Computed values

formula, space group, system, theory, remark, result, observed
monoclinic Ta₂AgNaO₆, "C2/m, no. 12", -, r2SCAN meta-GGA, -, volume per atom 14.3 Å³/atom, -
orthorhombic TaUC₂ (103), "Pnma, no. 62", -, r2SCAN meta-GGA, -, electron work function 3.68 eV, -
cubic Ga₂V₃N (211), "P4₁32, no. 213", -, r2SCAN meta-GGA, -, specific surface energy 1.99 J/m2, -
tetragonal SnHgCs₂Se₄, "P4₂/mcm, no. 132", -, r2SCAN+rVV10, -, bulk modulus K 30 GPa, -
tetragonal Os₆Ti₂Sc₆SrBaSb₂, "P4mm, no. 99", -, r2SCAN meta-GGA, -, volume per atom 21.2 Å³/atom, -
triclinic Ta₈IrCr₇O₃₂, "P1̄, no. 2", -, r2SCAN+U, the magnetic order is undecided, maximum local moment m_max 2.45 μB; saturation magnetization 0.07 T; energy change from FM to the most stable non-FM ordering -4 meV per magnetic atom, -
tetragonal HgTi₂H, "P4/nmm, no. 129", -, r2SCAN meta-GGA, -, ρ 8.56 g/cm3; E_compound − E_competing phases 84 meV atom⁻¹; atomisation energy per atom 3.25 eV/atom; electronic DOS g(E_F) 0.48 per eV per atom, -
trigonal InScCuAgO₄, "P3m1, no. 156", no spin, HSE06 hybrid DFT, -, formation energy -1.80 eV/atom, -
AgBi12Ga11O48, Cmmm, -, HSE06 hybrid DFT, the magnetic order is undecided, maximum local moment m_max 0.86 μB; saturation magnetization 0.03 T, -
RbF, P63/mmc, -, r2SCAN+rVV10, -, net magnetization 0.00 μB per atom, -
monoclinic AlAsO₄, "P2₁/c, no. 14", -, HSE06 hybrid DFT, -, computed lowest direct bandgap 3.96 eV; computed SOC-corrected band gap 3.96 eV, -
tetragonal CdCuLiSiSe₄, "I4̄, no. 82", Se vacancy, the study of a defect in HSE06 (with r2SCAN+rVV10's lattice and size correction), -, E_C − E_D (HSE06) 2.04 eV; defect acceptor ionization energy E_A − E_V calculated with HSE06 2.21 eV; ΔE between deepest V_anion level and nearest band edge (HSE06) 0.47 eV, -
Ga5AlSb5As, P3m1, (10-10) surface, r2SCAN+rVV10, -, specific surface energy 0.61 J/m2, -
orthorhombic RuSbAs, "Pmn2₁, no. 31", -, r2SCAN+rVV10, -, formation energy -0.36 eV/atom, -
orthorhombic Ga₂ZrSi (010), "Cmcm, no. 63", -, r2SCAN meta-GGA, -, electron work function 4.30 eV, -
GeSi2O6, Pnma, -, r2SCAN meta-GGA, -, net magnetization 0.00 μB per atom, -
tetragonal GaTi₄Ge₃Sb₃Te, "P4̄m2, no. 115", -, r2SCAN meta-GGA, -, ρ 7.06 g/cm3; E_compound − E_competing phases 59 meV atom⁻¹; atomisation energy per atom 4.06 eV/atom; electronic DOS g(E_F) 0.48 per eV per atom, -
triclinic GaCo₃Y₂O₈, "P1̄, no. 2", -, r2SCAN meta-GGA, -, bulk modulus K 155 GPa, -
BaLa2O4, R-3m, -, r2SCAN+rVV10, -, modulus of rigidity 35 GPa; tensile modulus 96 GPa, -
LiSiON, Pca21, -, r2SCAN meta-GGA, -, ρ 2.76 g/cm3; E_compound − E_competing phases -15 meV atom⁻¹; atomisation energy per atom 5.51 eV/atom, -
rhombohedral Cr₃Fe₂O₁₂, "R3̄, no. 148", -, r2SCAN+U+rVV10, -, maximum local moment m_max 3.97 μB; saturation magnetization 0.00 T; energy change from FM to the most stable non-FM ordering -10.3 meV per magnetic atom, -
monoclinic WYYbLiO₆ (011), "P2₁, no. 4", -, r2SCAN meta-GGA, may be polar, specific surface energy 1.02 J/m2, -
orthorhombic Nb₂BaO₆, "Fddd, no. 70", -, HSE06 hybrid DFT, -, computed E_gap 4.88 eV, "Nb2BaO6 (C2221): band gap 3.84 eV (powder, diffuse reflectance)"
trigonal Ag₃Pt₂F, "P3̄m1, no. 164", -, r2SCAN meta-GGA, -, bulk modulus K 159 GPa, -